Simulation summary

According to DFT (PBEsol), TiIrRhPt in Pmmm has a bulk elastic modulus of 288 GPa.
At the PBEsol on HSE06 bands + SOC level, rhombohedral boron monoselenide in R-3m (under 1 GPa) shows a directionally averaged electron mobility at 300 K of 518.3 cm2/V·s, an electron mobility in the ab plane at 300 K of 556.8 cm2/V·s, a 300 K electron mobility along the crystallographic c-axis of 441.2 cm2/V·s and a hole mobility in the ab plane at 300 K of 277.6 cm2/V·s.
At the PET-MAD-S 1.6 (machine-learned potential) level, rhombohedral Ra2LaSbO6 in R-3 ([11-20] axis strained uniaxially by -1.5%) shows a cell volume per atom of 16.7 Å³ per atom.
At the DFT (PBEsol) level, trigonal Be8SeO7 in P3m1 shows a formation energy of -2.35 eV per atom.
According to HSE06 hybrid DFT, tetragonal LuMnNiGe2 in I-4m2 has a net magnetization of 0.88 Bohr magnetons per atom.
According to HSE06 hybrid DFT, rutile hafnium oxide (ε_biax = +2% in the (001) plane, all other strains zero) has a calculated minimum direct energy gap of 5.469 eV. When unstrained HfO2 (monoclinic, P21/c) is measured, the smallest direct gap is 5.61 eV (powder, 300 K, diffuse reflectance).
At the MN12-SX level, 1T-hafnium disulfide in P-3m1 (under 8 GPa) shows a calculated minimum direct energy gap of 2.382 eV.
According to DFT (PBEsol), cubic Cs2LiScCl6 in Fm-3m (under 1 GPa) (remark: without LO-TO splitting) has a top zone-centre optical mode of 308 cm^-1.
According to r2SCAN meta-GGA, Mg2Y3Sn in P-3m1 has a phonon-limited in-plane resistivity ρab at 300 K of 58.28 μΩ-cm, a c-axis electron-phonon resistivity at 300 K of 31.33 μΩ-cm, an EPC constant λ of 0.231 and an electron mean free path λ (300 K) of 6.858 nm.
At the rev-vdW-DF2 level, trigonal Mg2Al2Se3Te2 in P-3m1 shows a formation energy of -0.90 eV per atom.
According to vdW-DF3-opt1, tetragonal SrGe2Bi in P4/mmm (remark: doubtful) has a Fermi velocity averaged over the Fermi surface of 5.426 10⁵ m/s.
At the HSE06 hybrid DFT level, tetragonal CoNiZn2 in P4/mmm shows a Debye temperature ΘD from the average sound velocity of 447.3 K.
According to SevenNet-0 (machine-learned potential), orthorhombic CdHOF in Pmn21 has a formation energy of -1.54 eV per atom.
At the r2SCAN+SOC level, orthorhombic MgZr3N in Pmmm shows a near-Fermi-level density of states (DOS, window half-width ≈ 0.2 eV) of 0.499 states/eV per atom.
According to MACE-MPA-0 (machine-learned potential), orthorhombic MgScTiCSn in Pmmm has a formation energy of -0.46 eV per atom.
According to HSE06 hybrid DFT, orthorhombic TaAlSi in Fdd2 has a near-Fermi-level density of states (DOS, window half-width ≈ 0.2 eV) of 0.242 states/eV per atom, a modulus of rigidity (Hill average) of 105.6 GPa, an E_Hill of 263.1 GPa, a νH of 0.245, a longitudinal wave speed cL in a polycrystal of 6.064 km s⁻¹ and an aggregate shear-wave velocity VS of 3.522 km s⁻¹.
According to HSE06 hybrid DFT, tetragonal Sc4PtAg3 in P4/mmm has a calculated band gap of 0.00 eV.
At the AM05 level, Mg5Hg3S8 in P3m1 (remark: doubtful: it includes the strain energy of another functional's geometry) shows a formation energy of -0.88 eV per atom.
According to DFT (PBEsol), Sc5Ni3 in P4/mmm has a softest optical mode frequency at q = 0 (negative if unstable) of 59.88 cm^-1.
According to HSE06 hybrid DFT, In7Zn2 in P-31m (on the lattice of In7Pb2) (remark: without LO-TO splitting) has a top zone-centre optical mode of 91 cm^-1.
According to SevenNet-0 (machine-learned potential), rhombohedral Sn2Zn3O5 in R3m (remark: without LO-TO splitting) has a top zone-centre optical mode of 501 cm^-1.
According to DFT (PBEsol), AlNiF6 in R-3 (remark: without LO-TO splitting) has a top zone-centre optical mode of 623 cm^-1.
According to DFT-LDA, rhombohedral RbRhO2 in R-3m (remark: doubtful: it includes the strain energy of another functional's geometry) has a formation energy of -1.27 eV per atom.
According to AM05, rhombohedral RhPdO2 in R-3m ([11-20] axis strained uniaxially by -3%) has a near-Fermi-level density of states (DOS, window half-width ≈ 0.2 eV) of 0.190 states/eV per atom, a Fermi velocity averaged over the Fermi surface of 4.650 10⁵ m/s, an E_strained − E_unstrained of 4.604 meV atom⁻¹ and a longitudinal stress in uniaxial tension (+) or compression (−) of -4.273 GPa.